1. tetragonal Ir2ZnGa intermetallic (space group No. 123), (110) surface, 10.6 Å thick: HISS E_vac − E_F 4.94 eV
2. cubic rubidium rhodium hydride Rb3RhH6 (space group No. 225), (110) surface, 9.1 Å thick: HISS computed band-gap energy 3.62 eV
3. rhombohedral scandium indium selenide ScInSe2 (space group No. 166), (11-20) surface, 9.6 Å thick: DFT-r2SCAN surface energy σ 0.60 J/m^2
4. cubic magnesium titanium hydride Mg7TiH16 (space group No. 225), neutral Ti_Mg (site 2 of 2), 24 atoms per supercell: DFT-HSE06 (remark: doubtful) spin polarization near E_F -34.77 %
5. V2CGe (space group R3m): DFT-r2SCAN formation enthalpy -0.53 eV atom⁻¹
6. barium strontium sulfide Ba2SrS3, film, in (100) orientation,, t_film ≈ 11 Å, surface ∥ parent {110}_cubic, outermost Ba → Ra: DFT-r2SCAN VBM depth below vacuum 3.69 eV
7. tetragonal ordered CdSe0.6Te0.4 (space group No. 119): DFT-HSE06 computed E_g (direct) 1.301 eV [experiment: CdSe0.6Te0.4 (hexagonal, P63mc): band gap = 1.55 eV (film, optical absorption)]
8. trigonal indium cadmium titanium chloride InCdTiCl6 (space group No. 149): HSEsol computed band-gap energy 2.42 eV